Mo$_2$CuRh (I4/mmm)
functional: MACE-MPA-0 (machine-learned potential)
K$_0$: 247 GPa

La2Zn2AsSbO2 (P4mm)
functional: GGA-PBEsol
elastic stiffness constant C$_{44}$: 20.08 GPa
polycrystalline Poisson's ratio ν (Hill average): 0.308
isotropic aggregate V$_P$: 4.071 km/s
transverse elastic wave velocity in the polycrystal: 2.146 km/s
θ$_D$^el: 265.5 K

Nb2O2IBr3 (P1), +2% uniaxial strain along [010]
functional: r2SCAN+D3(BJ)
V/N: 24.2 Å³/atom

Ru$_2$Co$_2$Ni (P2/m), (001) biaxial strain, ε = -3%
functional: r²SCAN
calculated E$_{gap}$: 0.00 eV

BaAgI2Br (C2)
functional: GGA-PBEsol
V/N: 36.8 Å³/atom

MgTiGa$_6$ (P4/mmm)
functional: HSE
remark: doubtful: it includes the strain energy of another functional's geometry
E$_{form}$: -0.18 eV per atom

W2InSi3 (P4mm)
functional: LDA
V/N: 14.7 Å³/atom

4H-germanium, (11-20) biaxial strain, ε = +1.2%
functional: r²SCAN
remark: without LO-TO splitting
maximum zone-center phonon frequency (no LO-TO splitting): 291 cm⁻¹
measured: unstrained Ge (diamond, Fd-3m): highest zone-centre phonon 300.6 cm⁻¹ (Raman)

MgYZn$_2$Al (I-4m2), using the MgYZn$_2$In cell parameters
functional: GGA-PBEsol
remark: without LO-TO splitting
maximum zone-center phonon frequency (no LO-TO splitting): 277 cm⁻¹

C15 NbCr$_2$
functional: r²SCAN
V/N: 13.8 Å³/atom
measured: volume 14.13 Å³/atom (diffraction)

AlN (Fm-3m), -0.8% uniaxial strain along [111]
functional: PET-OMAD-S (machine-learned potential)
E$_{strain}$: 1.090 meV atom⁻¹
uniaxial stress σ (positive in tension): -5.217 GPa

KLiCdSe$_2$ (I-4m2), using the KLiMgSe$_2$ cell parameters
functional: HSE
calculated lowest direct bandgap: 2.390 eV